Computed values

- tetragonal HfSiSe (P4/nmm, No. 129), under biaxial strain of +2% in the (100) plane: r²SCAN atomic volume 18.5 A^3/atom [measured: unstrained HfSiSe (P4/nmm): volume = 18.27 Å³/atom (diffraction)]
- GaSCl (R3m): rev-vdW-DF2 atomic volume 23.4 A^3/atom
- monoclinic AgAu6Fe2 (C2/m, No. 12): r²SCAN density of electronic states g(E) within roughly 0.2 eV on either side of the Fermi level 0.631 states/eV per atom, spin polarisation near the Fermi level -63.47 %, maximum local spin moment 3.514 μ_B
- γ-InSe (R3m), -2.4% biaxial strain in the (10-10) plane: evGW0@r2SCAN calculated band gap E_g 1.36 eV [measured: unstrained InSe (rhombohedral, R3m): band gap = 1.32 eV (indirect)]
- La3Cd2Sn2 (Immm): MACE-MPA-0 (machine-learned potential) formation enthalpy -0.58 eV atom⁻¹
- trigonal RhIrSrO6 (P-31m, No. 162): PBEsol net spin moment 0.08 μB/atom
- monoclinic Sn3TaS3Se5 (Pm, No. 6): PET-OMat-S (machine-learned potential) (remark: doubtful: it includes the strain energy of another functional's geometry) formation enthalpy -0.46 eV atom⁻¹
- PbSi5Ge6 (P3m1), at 1.5 GPa: HSE06 density of electronic states g(E) within roughly 0.4 eV on either side of the Fermi level 0.112 states/eV per atom
- PbCdSe2 (I-42d): GLLB-SC reciprocal of the direction-averaged inverse hole effective mass 1.132 m_0
- UPd2Si2 (I4/mmm), +1.2% biaxial strain in the (001) plane: LDA net spin moment 0.00 μB/atom
- hexagonal Ga2Pt4TaSc (P-6m2, No. 187), at 3 GPa: HSE12s+SOC density of electronic states g(E) within roughly 0.2 eV on either side of the Fermi level 0.334 states/eV per atom
- hexagonal Ni7Pt (P-6m2, No. 187), under biaxial strain of +1.2% in the (0001) plane: r²SCAN atomic volume 11.4 A^3/atom
- triclinic GaHgCl4 (P-1, No. 2): GLLB-SC calculated direct gap E_g,dir 4.665 eV
- tetragonal GaPd2Pt (P4/mmm, No. 123): rMS-RPBEl density of electronic states g(E) within roughly 0.2 eV on either side of the Fermi level 0.855 states/eV per atom, average Fermi velocity 3.386 10⁵ m/s
- tetragonal CuBaSeF (P4/nmm, No. 129), constrained to the BaCuTeF lattice: PBEsol (remark: doubtful) average high-frequency dielectric constant 6.484, orientationally averaged refractive index in the long-wavelength limit 2.546
- Ir5CoAl4 (P4/mmm), +1% biaxial strain in the (001) plane: MACE-MPA-0 (machine-learned potential) atomic volume 13.6 A^3/atom
- trigonal ordered Ba0.5Sr0.5HgSb (P-3m1, No. 164), at 2 GPa: r²SCAN relative change in volume ΔV/V_0 -5.209 %
- orthorhombic ordered Hf0.5Zr0.5N (Pmmn, No. 59): r²SCAN formation enthalpy -2.00 eV atom⁻¹
- trigonal HfSn3S3Se5 (P3m1, No. 156), under biaxial strain of +2% in the (0001) plane: r2SCANh strong-absorption edge at α = 10 × 10⁴ cm⁻¹ 2.441 eV, R(589 nm) 29.90 %, optical constant n at 589 nm 3.412, k at 589 nm 0.066, optical constant n at 193 nm 2.437, k at 193 nm 2.196
- monoclinic PtHf3S2Se6 (P2/m, No. 10), +0.5% uniaxial strain parallel to [010]: HSE06+D3 unit cell dimension a 6.294 Å, b 3.699 Å, lattice parameter c 12.37 Å, ρ 7.318 g/cm^3, average nearest-neighbor distance ⟨d_NN⟩ 2.562 Å, shortest Pt–neighbor distance in the first coordination shell 2.417 Å
- B2 IrTi, at 12 GPa: PBEsol+DMFT maximum PM-phase persistent d-shell moment 0.173 μ_B, largest instantaneous d-electron local moment 1.588 μ_B, quasiparticle mass enhancement factor m*/m_b 1.108
- Li3BiTe4 (I4/mmm): PET-MAD-S 1.6 (machine-learned potential) C11 71.13 GPa, C12 12.33 GPa, C13 12.39 GPa, C33 48.69 GPa, C44 -6.94 GPa
- monoclinic Pd4TiHf2P4 (Pm, No. 6): r²SCAN ρ 8.958 g/cm^3, average nearest-neighbor distance ⟨d_NN⟩ 2.449 Å, unit cell dimension a 6.364 Å, b 3.746 Å, lattice parameter c 7.424 Å, β (conventional cell) 91.12 degrees
- tetragonal ordered CdS0.8Se0.2 (I4/m, No. 87), -2% uniaxial strain parallel to [001]: r²SCAN atomic volume 20.7 A^3/atom
- monoclinic NbBiO4 (C2/c, No. 15), under biaxial strain of -0.75% in the (010) plane: HSE06 calculated band gap E_g 3.74 eV [measured: unstrained NbBiO4 (phase not stated): band gap = 2.6 eV]
- LuGaO3 (C2/m): PBEsol average high-frequency dielectric constant 4.359, orientationally averaged refractive index in the long-wavelength limit 2.088
- tetragonal Ni2PdCoFe4 (I4/mmm, No. 139): PET-OMat-S (machine-learned potential) compression modulus 149 GPa
- monoclinic ordered Sr0.25Ca0.75O3 (C2, No. 5): r²SCAN mean distance between the strontium site and the 6 closest atoms 2.531 Å
- orthorhombic BiPd6Pb (Cmmm, No. 65), Cmmm-ordered: MACE-MPA-0 (machine-learned potential) compression modulus 129 GPa
- SnAsTe3 (P21/m): optB88-vdW formation enthalpy -0.08 eV atom⁻¹
- monoclinic Ti2PdCu (Pm, No. 6): MACE-MPA-0 (machine-learned potential) (remark: without LO-TO splitting) maximum zone-center phonon frequency (no LO-TO splitting) 232 cm⁻¹
- LuCr2AlO6 (R3), on the lattice of ScCr2AlO6: PBEsol+U maximum local spin moment 2.885 μ_B